Formula  Space group  expt.  Method  Result
AgPd2S3  P-3m1  -  r2SCAN meta-GGA  ρ 6.26 g/cm^3; energy relative to the most stable decomposition products 29 meV/atom; E_coh per atom 3.64 eV atom⁻¹
MgTiRuSn  F-43m  -  r2SCAN meta-GGA  heat of formation -0.34 eV atom⁻¹
ScNbOs2  Fm-3m  -  PBEsol, harmonic  PBEsol frequency of the lowest zone-center optical mode (imaginary given as negative) 171 cm⁻¹; GGA-PBEsol frequency of the top Gamma-point phonon excluding the LO shift 293 cm⁻¹; lowest phonon frequency at cell-doubling q-points (PBEsol, negative if imaginary) 121 cm⁻¹; PBEsol frequency of the most unstable phonon mode (negative, or 0 if no mode is unstable) 0 cm⁻¹; maximum lattice vibrational frequency at the PBEsol level 351 cm⁻¹; average phonon frequency (PBEsol) 191 cm⁻¹
CrSbO4  Cmmm  -  r2SCAN+U  CBM effective mass 0.59 m₀
PaAs2  P4/nmm  volume = 21.33 Å³/atom (diffraction)  r2SCAN meta-GGA  volume per atom 21.9 Å3/atom
La2CI  P63/mmc  -  PBEsol, from the Fermi surface  mean intraband plasma frequency 2.90 eV
NaAg3S2  Fd-3m  -  r2SCAN meta-GGA  theoretical Kane parameter Ep for the transition across the lowest direct bandgap 0.00 eV
ScOCl  Pmmn  -  HSE06 hybrid DFT  theoretical smallest valence-to-conduction band separation at the same k-point 5.99 eV
CoSc(BO3)2  P21/c  -  HSE06 hybrid DFT  theoretical smallest valence-to-conduction band separation at the same k-point 3.43 eV
LiRaF3  P4/nmm  -  HSE06 hybrid DFT  theoretical band gap Eg 8.46 eV
Nb2CS  P-6m2  -  r2SCAN meta-GGA  net spin moment 0.00 μB per atom
CaPa2N4  Cmcm  -  r2SCAN meta-GGA  low-frequency dielectric constant 38.9